Simulation summary

| formula | symmetry | system | functional | remark | result | experiment |
|---|---|---|---|---|---|---|
| NiSe₆Br₂ | P-1 | - | LDA | - | volume 23.4 Å³ per atom | - |
| strontium lanthanum niobium oxide Sr₂LaNbO₆ | C2/m | - | PBEsol | without LO-TO splitting | highest-frequency Γ mode without LO–TO splitting 748 cm⁻¹ | - |
| titanium tantalum germanide TiTaGe₂ | Pmmm | - | PET-OMAD-S (machine-learned potential) | without LO-TO splitting | highest-frequency Γ mode without LO–TO splitting 246 cm⁻¹ | - |
| ScPSe₃ | P2₁/m | - | PBEsol | - | volume 22.3 Å³ per atom | - |
| Hg₃SeTe₂ | P3m1 | - | r2SCAN | - | calculated band gap 0.00 eV | - |
| TiNbGaC | P-3m1 | - | SCAN+rVV10 | - | volume 13.9 Å³ per atom | - |
| barium vanadium oxide BaV₂O₆ | C2/m | - | PBEsol | without LO-TO splitting | highest-frequency Γ mode without LO–TO splitting 986 cm⁻¹ | - |
| PtAgCu | I4mm | - | r2SCAN | doubtful | Fermi velocity averaged over the Fermi surface 8.779 10⁵ m/s | - |
| Al₂In₂N₃Sb | Pm | +3% (100) biaxial strain, out-of-plane dimension fixed | r2SCAN | - | mean nearest-neighbour (NN) spacing 2.067 Å; minimum first-shell coordination distance d_min of N 1.864 Å; distance from nitrogen to the furthest atom in its first coordination sphere 2.058 Å | - |
| magnesium silver gallium telluride MgAgGaTe₃ | Cm | - | SCAN | - | electron effective mass m* 0.10 mₑ | - |
| Sc2AuIn | P4/mmm | at 0.5 GPa | HSE06 | doubtful | Fermi velocity averaged over the Fermi surface 6.142 10⁵ m/s | - |
| intermetallic Ti₂MoNbRu₄ | P4/mmm | - | PBEsol | - | elastic tensor component C33 285.7 GPa; elastic tensor component C44 87.86 GPa; Poisson's ratio (Voigt–Reuss–Hill average) 0.364; speed of sound (longitudinal, polycrystalline) 5.998 km s⁻¹; S-wave velocity of the polycrystalline material 2.776 km s⁻¹; Debye temperature from elastic constants 380.8 K | - |
| Pd₅SiP | P4/mmm | - | rMS-RPBEl | doubtful: it includes the strain energy of another functional's geometry | formation energy from the elements -0.50 eV per atom | - |
| 1T-PdSe₂ | P-3m1 | under an applied pressure of 4 GPa | HSE06+D3(BJ) | - | calculated band gap 0.00 eV | PdSe2 (layered pentagonal, Pbca) at ambient pressure: band gap 0.49 eV (300 K, photoconductor spectral response) |
| Sc4AsSb3 | Cmmm | - | r²SCAN+SOC | - | volume 24.2 Å³ per atom | - |
| θ-MnN | I4/mmm | [110] axis strained by +3%, remaining dimensions unchanged | AM05 | - | density of states within about 0.4 eV of the Fermi energy 0.431 states/eV per atom; highest spin magnetic moment among all atomic sites 3.222 μB | unstrained MnN (θ, tetragonally distorted rocksalt, I4/mmm): ordered moment 3.3 μB (for Mn, 298 K, neutron powder diffraction) |